Simulation summary

Calculations on Cd2HgSeTe2 (P3m1) with Stillinger-Weber (force field) yield a volume per atom of 32 Å^3/atom.
As measured, In2O3 (R-3c) has a volume of 12.61 Å³/atom (diffraction). Calculations on In2O3 (P2_1/m) with r2SCAN yield a volume per atom of 12 Å^3/atom.
Calculations on Pb2TeS (P4/mmm) with LDA yield a volume per atom of 29 Å^3/atom.
When K (Im-3m) is measured, the volume is 71.77 Å³/atom (66 K, diffraction). With PET-OMAD-S (machine-learned potential), we obtain for dhcp K (P6_3/mmc) a volume per atom of 71 Å^3/atom.
Measurements on Ge (Fd-3m) find a volume of 22.64 Å³/atom (298 K, diffraction). With PBEsol, we obtain for Ge (Ia-3) a volume per atom of 21 Å^3/atom.
With EAM (force field), we obtain for Fe3Co3Pd2PtNi3 (Pm) a volume per atom of 12 Å^3/atom.
Calculations on SiGe (Pmma) with LDA yield a volume per atom of 21 Å^3/atom.
Calculations on tetragonal BaNi2As2 (I4/mmm) with SevenNet-0 (machine-learned potential) yield a volume per atom of 20 Å^3/atom.
With PET-MAD-S 1.6 (machine-learned potential), we obtain for Nb2CN (P4/mmm) a volume per atom of 11 Å^3/atom.
Calculations on In3GaSe4 (P3m1) with PBE+D3(BJ) yield a volume per atom of 28 Å^3/atom.
Calculations on Al6P5As (Pmm2) with PET-MAD-S 1.6 (machine-learned potential) yield a volume per atom of 21 Å^3/atom.
With PBE, we obtain for In2AlPAs2 (Cm) a volume per atom of 26 Å^3/atom.
Calculations on Mg4Cr4P4Br3Cl (Imm2) with PBEsol yield a volume per atom of 24 Å^3/atom.
With SevenNet-0 (machine-learned potential), we obtain for Ga4YInAl4N10 (Pm) a volume per atom of 10 Å^3/atom.
With LDA, we obtain for CdHgZn2Se3S (Pm) a volume per atom of 24 Å^3/atom.
With PET-OMAD-S (machine-learned potential), we obtain for Pd3Zn (P6_3/mmc) a volume per atom of 14 Å^3/atom.
Calculations on GaAlS3 (Cm) with PBEsol yield a volume per atom of 19 Å^3/atom.
Calculations on SnGeTe2 (Pm) with PET-OMAD-S (machine-learned potential) yield a volume per atom of 29 Å^3/atom.
Calculations on Y2TaNbO8 (P1) with PBEsol yield a volume per atom of 12 Å^3/atom.
As measured, InSb (F-43m) has a volume of 34.12 Å³/atom (diffraction). With r2SCAN+D4, we obtain for InSb a volume per atom of 35 Å^3/atom.
With r2SCAN+D3(BJ), we obtain for WPtTe4 (P2_1/m) a volume per atom of 27 Å^3/atom.
Experimentally, SbNi (P63/mmc) has a volume of 17.22 Å³/atom (diffraction). Calculations on breithauptite (SbNi) with PBE yield a volume per atom of 18 Å^3/atom.
With rigid-ion Morse (force field), we obtain for TiSiO4 (P2_1) a volume per atom of 20 Å^3/atom.
Measurements on Bi2S3 (Pnma) find a volume of 25.11 Å³/atom (diffraction). With LDA, we obtain for Bi2S3 (R-3m) a volume per atom of 24 Å^3/atom.
With PET-OMAD-S+D3(BJ) (machine-learned potential), we obtain for InGaAlSb3 (P3m1) a volume per atom of 30 Å^3/atom.
With PET-OMat-S (machine-learned potential), we obtain for Pb5S3Se2 (R-3m) a volume per atom of 28 Å^3/atom.
With PBEsol, we obtain for HfNb2CN2 (Imm2) a volume per atom of 11 Å^3/atom.
Calculations on Sn4Ge3C (P-43m) with PBE yield a volume per atom of 26 Å^3/atom.
With PBEsol, we obtain for YGaAlN3 (Cm) a volume per atom of 13 Å^3/atom.
Calculations on RuV2WO10 (Pmn21) with PET-OMat-S (machine-learned potential) yield a volume per atom of 17 Å^3/atom.
With PBEsol, we obtain for Sc2TaNbO8 (P1) a volume per atom of 11 Å^3/atom.
Calculations on Na2TaNbO6 (R3) with MACE-MPA-0+D3(BJ) (machine-learned potential) yield a volume per atom of 12 Å^3/atom.